crystal & space group & lab value & theory & remark & result \\
\hline
BaLa2ZnO5 & I4/mcm & volume 15.37 Å³/atom (diffraction) & r²SCAN & - & volume 15.3 Å³ per atom \\
YAu2Zn & R-3m & - & r²SCAN & - & reflectivity at 450 nm 42 %; reflectivity at 550 nm 68 %; reflectivity at 633 nm 75 %; reflectivity at 650 nm 75 % \\
TmAgSn & P6_3mc & - & r²SCAN & - & absorptive part of the interband relative permittivity at 0.5 eV 4.8; absorptive part of the interband relative permittivity at 0.75 eV 3.6; absorptive part of the interband relative permittivity at 1 eV 20; absorptive part of the interband relative permittivity at 1.25 eV 15; absorptive part of the interband relative permittivity at 1.5 eV 13; absorptive part of the interband relative permittivity at 2 eV 34 \\
TaRh2Pt4 & C2/m & - & r²SCAN & - & volume 15.1 Å³ per atom \\
Co2Ni7 & P-31m & - & r²SCAN & - & Co 3d partial density of states at the Fermi level per eV per Co atom 0.99; Ni 3d partial density of states at the Fermi level per eV per Ni atom 0.85 \\
TbNi10Si2 & P4/nmm & - & r²SCAN & - & number of electrons in occupied 5d states per Tb atom 2.4; occupied Tb 5d band centre relative to E_F -3.05 eV; number of electrons in occupied 3d states per Ni atom 8.9; occupied Ni 3d band centre relative to E_F -1.97 eV; number of electrons in occupied 3p states per Si atom 3.1; occupied Si 3p band centre relative to E_F -4.79 eV \\
Ti6C2O & P4_2/mnm & - & r²SCAN & - & C11 311 GPa; C12 164 GPa; C13 101 GPa; C33 407 GPa; C44 128 GPa; C66 144 GPa \\
PdAg4Au4 & I4/mmm & - & r²SCAN & - & theoretical energy band gap 0.00 eV \\
Sr3PbH2 & Cmcm & - & HSE & - & theoretical energy band gap 0.50 eV \\
Ta2FeNi9 & P4/mmm & - & r²SCAN & metallic, and in good metals electrons carry most of the heat & K/G 2.62; compressional wave velocity 5.55 km s⁻¹; transverse sound velocity 2.79 km s⁻¹; v_m 3.13 km s⁻¹; T_Debye 411 K; minimum lattice contribution to the thermal conductivity 1.2 W/(m K) \\
SiP2O7 & P-1 & SiP2O7 (P21/c): volume 11.01 Å³/atom (diffraction) & r²SCAN & - & volume 11.0 Å³ per atom \\
La5Co3 & P-1 & - & r²SCAN & - & N(E_F) 0.80 per eV per atom \\
AcAu3Sc4O12 & Im-3 & - & r²SCAN & - & electric field gradient (EFG) V_zz at scandium nuclei -0.82 ×10²¹ V/m²; EFG asymmetry parameter η at the Sc site 0.00; unsigned quadrupole coupling constant (QCC) of Sc 4.38 MHz; highest nuclear quadrupole resonance frequency of scandium 0.939 MHz; electric field gradient (EFG) V_zz at actinium nuclei 0.00 ×10²¹ V/m²; electric field gradient (EFG) V_zz at oxygen nuclei 11.9 ×10²¹ V/m² \\
Ca2Fe9O13 & C2/m & - & r²SCAN+U & - & d ln M/d ln V 0.12; bulk modulus 164 GPa \\
YCl3 & C2/m & - & r²SCAN+rVV10 & - & bulk modulus B_0 13 GPa \\
Mn2RhPd & Cmmm & - & r²SCAN & metallic, and in good metals electrons carry most of the heat & K/G 2.18; compressional wave velocity 5.19 km s⁻¹; transverse sound velocity 2.77 km s⁻¹; v_m 3.09 km s⁻¹; T_Debye 379 K; minimum lattice contribution to the thermal conductivity 1.0 W/(m K) \\
Fe8SiO12 & P2_1/m & - & r²SCAN+U & - & formation energy -1.83 eV/atom \\
ScPd2Sb & Fm-3m & - & r²SCAN & - & ħω_p 3.47 eV; root-mean-square Fermi velocity 5.06 ×10⁵ m/s; bulk resistivity × electron mean free path 21.9 ×10⁻¹⁶ Ω m² \\
LaScS2 & R3m & - & r²SCAN & - & worst-axis ρ_0λ 56.5 ×10⁻¹⁶ Ω m² \\
BaLaMgSbO6 & F-43m & - & r²SCAN & - & theoretical direct band gap with SOC 3.91 eV \\
ordered LiHf0.5Zr0.5ON & P4/mmm & - & r²SCAN & - & distance between the nearest hafnium and oxygen atoms 2.10 Å; distance between the nearest lithium and nitrogen atoms 2.10 Å; distance between the nearest zirconium and oxygen atoms 2.10 Å \\
Hf3Ru3SiP2 & P-62m & - & r²SCAN & - & electric field gradient (EFG) V_zz at hafnium nuclei -12.6 ×10²¹ V/m²; EFG asymmetry parameter η at the Hf site 0.36; unsigned quadrupole coupling constant (QCC) of Hf 1030 MHz; highest nuclear quadrupole resonance frequency of hafnium 218 MHz; electric field gradient (EFG) V_zz at ruthenium nuclei -4.47 ×10²¹ V/m²; EFG asymmetry parameter η at the Ru site 0.39 \\
LiMg2RuH7 & P6_3/mmc & - & r²SCAN & - & shear modulus of elasticity 41.4 GPa; tensile modulus 101 GPa; Poisson's ratio 0.21; volumetric mass density 2.71 g cm⁻³; bulk modulus 58.3 GPa; A^U 0.13 \\
Ca2Pd4GaSi3 & P-4m2 & - & r²SCAN & - & absorptive part of the interband relative permittivity at 0.5 eV 79; absorptive part of the interband relative permittivity at 0.75 eV 54; absorptive part of the interband relative permittivity at 1 eV 32; absorptive part of the interband relative permittivity at 1.25 eV 24; absorptive part of the interband relative permittivity at 1.5 eV 16; absorptive part of the interband relative permittivity at 2 eV 13 \\